First-principles data

CoRu2Cu (P4/mmm, No. 123) was studied in r2SCAN, where its elastic constant C12 equals 143.3 GPa, its elastic constant C13 equals 171.0 GPa, its elastic constant C33 equals 266.7 GPa, its elastic constant C44 equals 144.4 GPa, its maximum local spin moment equals 1.438 μB and its ν_H equals 0.311.

Within EAM (force field), Ta4CoNi (F222, No. 22) is found to have a ΔE relative to the Cmme configuration of 0.373 meV per atom.

Fe3Pt4In (Pmmm) was studied in HISS, where its computed VBM–CBM gap equals 0.00 eV.

Within rev-vdW-DF2, Ga5Al3TeSe7 (P3m1) (at 1.5 GPa) is found to have a CBM effective mass of 0.41 m0.

Within r2SCAN+D3(BJ)-ATM, C16H11ClO (P1, No. 1) (+0.5% equibiaxial strain in (001)) is found to have a mean atomic volume of 10.1 Å³/atom. As measured, unstrained C16H11ClO (P1) has a volume of 10.22 Å³/atom (100 K, diffraction).

Ca2Ni3PdGe2P2 (C2, No. 5) was studied in r2SCAN, where its average Ni-site bond length (4 nearest neighbors) equals 2.325 Å.

Within LAK, LiIr2NaO6 (R3, No. 146) (remark: doubtful: it includes the strain energy of another functional's geometry) is found to have a heat of formation of -1.24 eV per atom.

Within r2SCAN, Cd5OTe4 (I-4m2, No. 119) (-3.6% axial strain along [001] at fixed cross-section) is found to have a CBM effective mass of 0.09 m0.

Within SevenNet-0 (machine-learned potential), CsAgCdSe2 (I-4m2, No. 119) is found to have a modulus of rigidity (Hill average) of 6.69 GPa, an isotropic Young's modulus in the Voigt–Reuss–Hill (VRH) scheme of 17.37 GPa, an elastic constant C11 of 28.79 GPa, an elastic constant C12 of 7.30 GPa, an elastic constant C13 of 9.16 GPa and an elastic constant C33 of 21.12 GPa.

Within r2SCAN, V2W2Mo3 (C2/m, No. 12) (-1.5% equibiaxial strain in (001)) is found to have an a of 9.192 Å, a lattice parameter b of 4.344 Å, a lattice parameter c of 5.224 Å, a mass per unit volume of 12.12 g/cm³, an average nearest-neighbour interatomic distance of 2.637 Å and a shortest W–neighbor distance in the first coordination shell of 2.633 Å.

Within PBE0@PBE, kyanite (Al2SiO5) (ε_[100] = -0.8%, uniaxial) is found to have a computed lowest direct bandgap of 8.647 eV. In the lab, unstrained Al2SiO5 (kyanite, P-1) shows a band gap of 9.4 eV (300 K, normal-incidence specular reflectance).

Within LDA, CuClI (P1) (P1 order with 50% unlike pairs) (remark: doubtful: it includes the strain energy of another functional's geometry) is found to have a relative energy vs. the P-1 ordering with 54% heteroatomic pairs of 15.91 meV per atom.

Within PBEsol, HgIn4Sb4Se (R3m, No. 160) (ε_[11-20] = +1.6%, uniaxial) is found to have a mean atomic volume of 33.8 Å³/atom.

OsO2F4 (P61, No. 169) (+1.5% equibiaxial strain in (0001)) was studied in r2SCAN+D3(BJ) (remark: without LO-TO splitting), where its highest optical phonon frequency at Γ equals 1020 cm-1.

Ta3B2 (P4/mbm) (+1% uniaxial strain along [100]) was studied in r2SCAN, where its lattice parameter c equals 3.284 Å, its mass per unit volume equals 14.78 g/cm³, its average nearest-neighbour interatomic distance equals 2.243 Å, its shortest Ta–neighbor distance in the first coordination shell equals 2.448 Å, its longest Ta–neighbour distance in the first coordination sphere equals 2.825 Å and its mean lateral strain ε_lat equals -0.201 %. In experiments on unstrained Ta3B2 (P4/mbm), the density is 15 g/cm³ (X-ray). In experiments on unstrained Ta3B2 (tetragonal, U3Si2 type, P4/mbm), a = 6.184, c = 3.286 Å.

aluminum tetraoxycarbide (Al4CO4) (Cmc21, No. 36) (ε_[001] = +1%, uniaxial) was studied in MACE-MPA-0 (machine-learned potential), where its strain energy E_s equals 0.599 meV per atom and its longitudinal stress in uniaxial tension (+) or compression (−) equals 1.541 GPa.